Computed values

Q: What does r2SCAN give for Mg5Se4Te in I4/mmm, no. 139 (remark: doubtful)?
A: The hole eff. mass (directional harmonic avg.) is 0.410 m0.

Task: estimate the PBEsol result for RhCo6Pt intermetallic in P4/mmm, no. 123 (biaxially strained by -4.5% in the (100) plane).
Answer: c lattice constant 6.860 Å, mass density 12.12 g/cc, ⟨d_NN⟩ 2.421 Å, shortest Rh nearest-neighbour distance 2.409 Å, maximum distance from Rh to its first-shell neighbors 2.557 Å and strain perpendicular to the (100) plane 5.137 %

Q: What does r2SCAN+D3(BJ) give for Pt2TiS3Se3 in P3m1, no. 156 (biaxially strained by +1.6% in the (0001) plane)?
A: The theoretical energy band gap is 0.2 eV.

Task: estimate the LAK result for pyrochlore Ir2Bi2O7 (biaxially strained by +1.5% in the (111) plane).
Answer: density of states within about 0.4 eV of the Fermi energy 0.360 states/eV per atom, total energy per atom referenced to zero strain 5.316 meV/atom and average in-plane normal stress (+ tensile, − compressive) 4.643 GPa

Task: estimate the HSE06 result for Sc6TeSe in Amm2, no. 38 (biaxially strained by +3% in the (001) plane).
Answer: average volume per atom 23 Å^3/atom

Task: estimate the r2SCAN+rVV10 result for rubidium potassium copper phosphide (RbK2Cu3P2) in R-3m, no. 166.
Answer: average volume per atom 23 Å^3/atom

Task: estimate the PBEsol result for ScRh2Ga in Cmcm.
Answer: K_0 165 GPa

Q: What does PBEsol give for Pd2Zn3 intermetallic in P-3m1, no. 164 (biaxially strained by +3% in the (0001) plane)?
A: The average volume per atom is 16 Å^3/atom.

Task: estimate the r2SCAN result for perovskite-type Mn4C in Pm-3m, no. 221 (uniaxial strain ε = +1.2% along [001]) (remark: doubtful).
Answer: average volume per atom 12 Å^3/atom

Task: estimate the HSE06 result for Al5AsSe4 in Immm, no. 71.
Answer: density of states within about 0.2 eV of the Fermi energy 0.281 states/eV per atom

Q: What does HSE06 give for Pb in Pm-3n, no. 223?
A: The theoretical energy band gap is 0.0 eV.
In experiments on Pb (Fm-3m), the band gap is 0 eV (a metal, no gap).

Q: What does PBEsol give for FePd4Ni4 in I4/mmm (+3% biaxial strain in the (110) plane)?
A: The average volume per atom is 13 Å^3/atom.